First-principles data

Within DFT-PBEsol, Gd2La2O3N (Pm) is found to have a density of 8.749 g/cm³, a mean distance to the nearest neighbour of 2.436 Å, a lattice constant a of 6.059 Å, a lattice constant b of 3.499 Å, a lattice constant c of 6.195 Å and a β of the conventional cell of 109.0 °.
Within DFT-HSE06, monoclinic ordered Cs₀.₅Rb₀.₅LiZnS₂ (C2) is found to have a volume of 23.2 Å³ per atom.
Within DFT-PBEsol, orthorhombic BaCoO₂ (Cmcm) is found to have a lowest optical phonon at the zone centre (negative if imaginary) of 75.57 cm⁻¹.
Within SOGGA11, tetragonal AuBSe₂ (I4̄2d) is found to have a mean electron mass of 0.12 electron masses.
Within DFT-PBEsol, rhombohedral lanthanum sesquioxide (R3̄c) is found to have a shear modulus (Hill average) of 41.70 GPa, a Young's modulus (Hill average) of 110.7 GPa, an energy relative to the P-3m1 structure of 53.84 meV/atom, a Poisson's ratio (Hill average) of 0.327 and a longitudinal speed of sound in a polycrystal of 5.078 km/s.
monoclinic TlHfS₂Cl (P2₁/m) was studied in DFT-r2SCAN, where its volume equals 26.6 Å³ per atom.
cubic Be₃ZnSe₄ (P4̄3m) (pressure: 10 GPa) was studied in optB88-vdW, where its lowest optical phonon at the zone centre (negative if imaginary) equals 96.36 cm⁻¹.
In2AlN3 (P-3m1) (+1.6% biaxial strain in the (0001) plane) was studied in PET-MAD-S 1.6 (machine-learned potential), where its energy relative to the unstrained cell equals 8.407 meV/atom and its mean in-plane stress, positive in tension equals 7.334 GPa.
FeRuCuAl3 (I4/mmm) was studied in DFT-PBEsol, where its volume equals 12.5 Å³ per atom.
rhombohedral CdScS₂ (R3̄m) was studied in DFT-r2SCAN, where its lowest optical phonon at the zone centre (negative if imaginary) equals 62.73 cm⁻¹.
Measurements on unstrained NiSi (Pnma) find a band gap of 0 eV (a metal, no gap). monoclinic nickel monosilicide (C2/m) (in the PtSi lattice) was studied in DFT-HSE06, where its calculated band gap equals 0.00 eV.
Within DFT-PBEsol, tetragonal NbRuRhAl (I4̄m2) is found to have a lowest optical phonon at the zone centre (negative if imaginary) of 158.9 cm⁻¹.